Calculations on KZnCO3F [P-6m2, no. 187] with HSE06@PBE yield a computed band gap of 3.16 eV.

Calculations on In2AlN3 [P-3m1, no. 164] (under an applied pressure of 8 GPa) with LDA yield a computed band gap of 1.60 eV.

With GGA-PBEsol, we obtain for ordered SnS0.5Se0.25Te0.25 [Pm, no. 6] (under biaxial strain of -1.5% in the (001) plane) (remark: doubtful: the gap is so narrow that the bands may be crossed or inverted) a computed band gap of 0.12 eV.

Calculations on MoCrC2Se2 [P2/m] with GGA-PBE yield a computed band gap of 0.00 eV.

Measurements on Si3N4 (amorphous) find a band gap of 5.0 eV (298 K). Calculations on β-silicon nitride (initial structure: P63) with MS2 yield a computed band gap of 4.82 eV.

Experimentally, HfS2 (P-3m1) has a band gap of 1.7 eV. Calculations on hafnium disulfide (HfS2) [Pa-3, no. 205] with GW (G0W0 from PBE) yield a computed band gap of 1.11 eV.

Calculations on YScInN3 [P3m1] with GW (G0W0 from PBE) yield a computed band gap of 1.99 eV.

Calculations on gahnite (zinc aluminate) with PBE0@PBE yield a computed band gap of 6.43 eV.